DFT results

Within r2SCAN, the (110) face of La₄Pt₉Ga₂₄ in C2/m, No. 12 is found to have a surface energy γ of 1.2 J m-2.

P on S's site in ZnBeS2 in Pca21 was studied in r²SCAN, against HSE06's band edges, where its deepest defect energy level (above the VBM or below the CBM, whichever is closer) equals 1.30 eV, its E_A − E_V equals 1.30 eV, its defect capture barrier E_b (classical) equals 4.52 eV and its acceptor PL peak energy equals 2.72 eV.

Measurements on Bi2Se3 (tetradymite, R-3m) find a band gap of 0.27 eV (298 K). orthorhombic Bi₂Se₃ was studied in r²SCAN+rVV10, where its calculated band gap E_g equals 1.3 eV.

Co2Ni2Pt5 in I4/mmm was studied in r2SCAN, where its bulk elastic modulus equals 232 GPa.

CaZnAsF in P4/nmm was studied in r2SCAN, where its net spin moment equals 0.0 Bohr magnetons per atom.

Nb2WO8 in Pmn21 was studied in r2SCAN, where its bulk elastic modulus equals 160 GPa.

Within r2SCAN, FePd2 in P63/mmc is found to have a rigidity modulus of 68 GPa and a Young's modulus of 180 GPa.

The Zn_Bi defect in BiNbO₄ in P1̄, No. 2 was studied in r²SCAN, against HSE06's band edges, where its donor ionization energy ΔE_D from the conduction band edge equals 3.13 eV, its deepest defect energy level (above the VBM or below the CBM, whichever is closer) equals 0.71 eV and its E_A − E_V for Zn equals 0.71 eV.

The (110) face of Sc₄HfN₅ in I4/mmm, No. 139 was studied in r2SCAN, where its surface energy γ equals 1.5 J m-2.

Within HSE06, MgS₂O₃ in Pnma, No. 62 is found to have a calculated band gap E_g of 5.6 eV.

Within r2SCAN, HfGaAl2 in I4/mmm is found to have a bulk elastic modulus of 116 GPa.

The (10-1) surface of SrLaZnTaO6 in Pc was studied in r2SCAN, where its surface energy γ equals 1.3 J m-2.

Within r2SCAN, Hf₃Zr₅O₁₅ in Fmm2, No. 42 is found to have a net spin moment of 0.0 Bohr magnetons per atom.

Zr5Al13Ge2 in Immm was studied in r2SCAN, where its bulk elastic modulus equals 112 GPa.

Bi₂Ti₅O₁₃ in P1̄, No. 2 was studied in the study of doping limits (r²SCAN+rVV10, against HSE06's band edges), where its p-type pinning energy relative to the VBM equals 1.56 eV and its CBM energy minus n-type Fermi-level pinning energy equals 0.39 eV.

Experiment gives La2O3 (P-3m1) a cohesive energy of 7.03 eV per atom (with the zero-point motion left in, extrapolated to 0 K, from enthalpies of formation and atomisation). Experiment gives La2O3 (hexagonal, P-3m1) a density of 6.57 g/cm³ (theoretical density). La2O3 in Pnma was studied in r2SCAN, where its ρ_calc equals 6.23 g/cm^3 and its cohesive energy per atom equals 6.87 eV per atom.

Within LDA, the (100) surface of orthorhombic MgSiN2 in Pna21 is found to have a surface energy γ of 2.2 J m-2.

Within r2SCAN, the (210) face of ScNiP in Pnma, No. 62 is found to have a ΔE_ads of undissociated CH₄ at the r²SCAN level of -0.22 eV.

The (120) face of CeP₂O₇ in P2₁2₁2₁, No. 19 was studied in learned potential, on a structure that it relaxed and DFT didn't, where its H₂O adsorption energy from a machine learning potential (structure relaxed with that potential, not DFT) equals -2.24 eV, its NH₃ adsorption energy from a machine learning potential (structure relaxed with that potential, not DFT) equals -2.18 eV and its adsorption energy of H₂O relative to that of NH₃ from a machine-learned interatomic potential (geometry optimized with the potential, not with DFT) equals -0.06 eV.

Measurements on Ti10O19 (phase not stated) find a cohesive energy of 6.5508 eV per atom (0 K). Within r2SCAN, Ti10O19 in P-1 is found to have a ρ_calc of 4.30 g/cm^3, a formation energy with respect to competing phases of 3 meV/atom, a cohesive energy per atom of 6.78 eV per atom and a DOS at the Fermi level of 0.16 per eV per atom.

Within G₀W₀@r²SCAN, Lu₁₅IrO₂₄ in R3̄, No. 148 is found to have a calculated E_g,dir − E_g (G0W0, no excitonic effects) of 0.02 eV.

As measured, KLaO2 (R-3m) has a volume of 18.49 Å³/atom (diffraction). KLaO₂ in P6₃/mmc, No. 194 was studied in r2SCAN, where its atomic volume equals 19 Å3/atom.

The (011) surface of Ca2AgReO6 in P21/c was studied in r2SCAN, where its surface energy γ equals 0.8 J m-2.

Within PBEsol, Ni₁₁CuSn₂Te₄ in P4mm, No. 99 is found to have a bulk elastic modulus of 120 GPa.

Within HSE06, AgMnF₆ in P1̄, No. 2 is found to have an atomic volume of 14 Å3/atom.

Zn₇PdSb₁₆F₆₄ in C2/m, No. 12 was studied in HSE06, where its calculated band gap E_g equals 2.7 eV.

Within r2SCAN, CdInO(BO₃) in Pnma, No. 62 is found to have an atomic volume of 12 Å3/atom.

Within r²SCAN+U, α-Fe₂O₃ is found to have an OER overpotential of 1.10 V, a Gibbs free energy change for converting adsorbed OH to adsorbed O of 2.33 eV, an OH* binding free energy ΔG_OH of 1.59 eV and a distance of the descriptor ΔG(*O) − ΔG(*OH) from 1.6 eV of 0.73 eV.

RbNaTiGeO5 in Cmme was studied in HSE06, where its calculated minimum direct band gap equals 5.02 eV and its calculated E_gap with SO coupling equals 4.87 eV.

Within r2SCAN, TlScTeO₆ in P321, No. 150 is found to have a ΔH_f of -1.8 eV per atom.

In experiments on Ga2AlN3 (alloy, P63mc), the band gap is 4.09 eV (film, photoluminescence peak). Within HSE06, Ga₂AlN₃ in P4̄m2, No. 115 is found to have a calculated minimum direct band gap of 3.33 eV and a calculated E_gap with SO coupling of 3.33 eV.

Within r2SCAN, the Hᵢ defect in Zn₁₉Hf₂₀N₄₀ in Cm, No. 8 is found to have an interstitial hydrogen binding energy of 2.28 eV, a relaxation volume of one H interstitial of 0.5 Å^3 and a change in total magnetic moment of the cell on adding one H atom of 0.00 μ_B.